Within HSE06, a cadmium-for-indium substitution in AsInS₄ (space group I-4, no. 82) (substitution level 1/5) (remark: doubtful: the cells may be in different spin or electronic states, so their differences needn't come from the stated change) is found to have a computed largest Eg near the Fermi energy of 2.807 eV, a computed HOMO-LUMO gap of 0.177 eV, a net μ_spin per cell of 0.999 μ_B and a highest spin magnetic moment among all atomic sites of 0.101 μ_B.
Within WC, a tantalum-for-chromium substitution in AuCrSe₄ (space group P2/m, no. 10) (substitution level 1/4) (remark: doubtful: it includes the strain energy of another functional's geometry) is found to have a ΔE_sub of -0.01 eV.
Within r2SCAN, La₄PoTe₃ (space group Pm-3m, no. 221) is found to have a compression modulus of 56 GPa.
the CuPt₄ (10-11) surface (space group R-3m, no. 166) (film thickness 7.1 Å) was studied in r2SCAN, where its E_vac − EF equals 5.55 eV.
Within r2SCAN, the AgPd₂Sr₂ (100) surface (space group P4/mbm, no. 127) (film thickness 7.4 Å) is found to have a mean nearest-neighbour (NN) spacing of 2.828 Å, a slab thickness between the outermost nuclei of 6.513 Å and a smallest interatomic separation of 2.669 Å.
The (10-10) surface of MnNiSn (space group P63/mmc) (11.2 Å film) was studied in LDA, where its E_vac − EF equals 4.81 eV.
The neutral hydrogen vacancy in AlCsH₂ (space group Cmcm, no. 63) (periodic cell with 64 atoms) was studied in r2SCAN+rVV10, where its net μ_spin per cell equals 1 μ_B and its highest spin magnetic moment among all atomic sites equals 0.044 μ_B.
Within r2SCAN+D3(BJ), Br₂Cl₄HOs (space group C2/m, no. 12) is found to have a heat of formation of -0.53 eV per atom.
Ni3PdAu3In2 (space group Cm) was studied in HSE06, where its computed Eg equals 0.00 eV.
the AgITe (100) surface (space group C2/m, no. 12) (film thickness 10.9 Å) was studied in LDA, where its CBM depth below vacuum equals 5.22 eV.
the Nb₂Si₆Ti (001) surface (space group C222, no. 21) (film thickness 19.7 Å) was studied in r2SCAN, where its average DOS within approximately ±0.2 eV of the Fermi level equals 0.478 states/eV per atom.
A titanium-for-vanadium substitution in N₆Nb₄TaV (space group R3, no. 146) (substitution level 1/4) was studied in r2SCAN+rVV10, where its average DOS within approximately ±0.4 eV of the Fermi level equals 0.237 states/eV per atom.
A bismuth-for-gallium substitution in 3R-CuGaO₂ (with 7.69% bismuth) was studied in HSE06, where its computed largest Eg near the Fermi energy equals 2.580 eV and its computed HOMO-LUMO gap equals 2.580 eV. In experiments on undoped CuGaO2 (R-3m), the band gap is 2.55 eV (powder, optical absorption).
Cd₂Hg₂MgSe₅ (space group I-4m2, no. 119) was studied in MACE-MPA-0 (machine-learned potential), where its c44 equals 20.52 GPa, its Poisson's ratio (Hill) equals 0.344, its vL (polycrystal) equals 3.144 km s⁻¹, its polycrystalline transverse sound velocity equals 1.532 km s⁻¹ and its Debye temperature from elastic constants equals 164.9 K.
The neutral lead vacancy (site 1 of 5) in Pb₅Se₆Sn₂Te (space group P1, no. 1) (28-atom cell, chemical potentials of the pure elements) was studied in r2SCAN (remark: doubtful: it includes the strain energy of another functional's geometry), where its defect formation energy equals 1.31 eV.
Within HSE06, the neutral nitrogen interstitial in Al₄Ge₂Y₃ (space group P31m, no. 157) (27-atom cell, chemical potentials of the pure elements) (remark: doubtful: it includes the strain energy of another functional's geometry) is found to have a defect formation energy of -1.96 eV.
A neutral In vacancy (site 2 of 8) in In8P5As3 (space group P3m1) (48-atom cell) was studied in r2SCAN, where its mean outward displacement of first-shell atoms from the defect site equals -0.256 Å and its maximum host-atom displacement Δr_max equals 0.361 Å.
HfZr2TiS6O2 (space group C2) was studied in SevenNet-l3i5 (machine-learned potential), where its atomic volume equals 22.6 Å³ per atom.
Within r2SCAN, NiPV (space group P-62m, no. 189) is found to have an average DOS within approximately ±0.4 eV of the Fermi level of 0.854 states/eV per atom.
Within MACE-MPA-0 (machine-learned potential), a lithium-for-sodium substitution in CNa (space group Immm, no. 71) (substitution level 1/16) is found to have a ΔE_sub of -0.28 eV.
Sc4Ru2PdGa (space group R-3m) was studied in r2SCAN, where its average DOS within approximately ±0.2 eV of the Fermi level equals 0.412 states/eV per atom.
Mg4RhNi (space group P4/mmm) was studied in PBEsol, where its c44 equals 60.82 GPa, its Poisson's ratio (Hill) equals 0.230, its vL (polycrystal) equals 5.344 km s⁻¹, its polycrystalline transverse sound velocity equals 3.164 km s⁻¹ and its Debye temperature from elastic constants equals 409.0 K.
A cadmium-for-silver substitution in AgCs₂NbS₄ (space group P-1, no. 2) (substitution level 1/4) was studied in PET-OMat-S (machine-learned potential), where its ΔE_sub equals 0.17 eV.
Within HSE06, Cu2SiS3 (space group Cmc21) is found to have an effective mass of electrons of 0.55 m_e.
the Ir₂Mo (100) surface (space group Pnma, no. 62) (film thickness 9.5 Å) was studied in r2SCAN+SOC (remark: doubtful: it includes the strain energy of another functional's geometry), where its surface formation energy equals 3.11 J/m².
C₆Mo₃TaTi₄ (space group P1, no. 1) was studied in HSE06, where its computed Eg equals 0.00 eV.
Within r2SCAN, In5AlAs6 (space group R3) is found to have an effective mass of electrons of 0.04 m_e.
Within PBEsol, the GeNiP₃ (010) surface (space group Cc, no. 9) (film thickness 21.1 Å) is found to have a surface formation energy of 0.91 J/m².
Within r2SCAN, a neutral K vacancy (next to 6 Bi and 8 K) in K5AuBi2 (space group R-3m) (32-atom cell, from the pure elements) is found to have a defect formation energy of 0.94 eV.
the O₄TaTi (010) surface (space group P2/c, no. 13) (film thickness 5.6 Å) was studied in r2SCAN+D3(BJ)-ATM, where its highest spin magnetic moment among all atomic sites equals 0.699 μ_B.
ordered TaW₀.₂Mo₀.₈ (space group P4/mmm, no. 123) was studied in SevenNet-l3i5 (machine-learned potential) (remark: without LO-TO splitting), where its highest-frequency Γ mode without LO–TO splitting equals 196 cm⁻¹.
Within r2SCAN, Al substituting for Sn in Zr5Sn3 (space group P63/mcm) (1 in 12) is found to have a ΔE_sub of 0.45 eV.